Compound	Symmetry	Case	Theory	Remark	Electron effective mass [m_0]	expt.
Ge4 Ni1 Pt3 Ti4	R3m	+3% (0001) biaxial strain	DFT-PBEsol	doubtful: the k-points may have missed a band edge, or a crossing of bands	3.36	-
wurtzite GaN	P63mc	+1.5% biaxial strain in the (0001) plane, other dimensions held	r2SCAN+D3(BJ)-ATM	-	0.17	unstrained GaN (wurtzite, P63mc): electron mass = 0.2 m_e
rocksalt zinc oxide	Fm-3m	-	r2SCAN+rVV10	-	0.21	ZnO (P63mc): electron mass = 0.24 m_e (298 K)
Ge1 N8 Si5	Pm	-1.6% (100) biaxial strain	GFN1-xTB (tight binding)	-	0.90	-
Tl2As2SnS6	P-3	+1% uniaxial strain along [0001]	DFT-PBE	-	0.53	-
Hf1 Li2 S6 W1	R3	-	DFT-PBE	doubtful	1.21	-
Hg1 Se1 Te7 Zn7	Pm	-	DFT-r2SCAN	-	0.13	-
Ba1 Hf1 O6 Sr1 Ti1	F-43m	-	DFT-PBEsol	-	0.61	-
marcasite-type OsAs2	-	+1.5% (010) biaxial strain	DFT-PBEsol	-	0.30	-
Ca1 O8 Pt3 Sr1	R3m	uniaxially strained by -2.4% along [11-20], zero transverse strain	DFT-PBE	doubtful	1.62	-
MgCdSn2O6	Pmn21	-1.5% biaxial strain in the (001) plane	DFT-PBEsol	-	0.22	-
Mo2S3Se	P3m1	-	DFT-r2SCAN	-	0.56	-
Al2 B3 N4 P1	Cm	-	DFT (LDA)	doubtful: the gap is so narrow that the bands may be inverted	0.40	-
HfSiO4	I41/amd	+2.4% uniaxial strain along [100]	DFT-PBE	doubtful	2.89	-
β-silicon carbide	-	-	DFT-r2SCAN	-	0.29	electron mass = 0.31 m_e (zincblende)
NaAs	P212121	at 3 GPa	TPSS	-	0.29	-
Ca1 Mo1 O8 Sr1 W1	I-4	+2% (001) biaxial strain	DFT-PBE	doubtful	3.04	-
Al1 Ga3 In2 N6	Cm	uniaxially strained by +1.5% along [100], zero transverse strain	WC	-	0.11	-
half-Heusler TiPtGe	F-43m	+0.8% (001) biaxial strain	DFT-PBEsol	doubtful	0.53	-
PZT 50/50	P4/mmm	-	mBJ	doubtful	0.90	-
lithium niobate	C2/m	uniaxially strained by +1.6% along [100], zero transverse strain	DFT-PBE	doubtful	2.43	-
Al1 Ga1 Mg1 Se4	I-4	-	DFT-PBEsol	-	0.19	-
Ba1 Ca1 O6 Ti2	Amm2	-	TPSS	doubtful	0.76	-
Ba1 O6 Pb1 Sr1 Zr1	F-43m	-	DFT-r2SCAN	-	0.38	-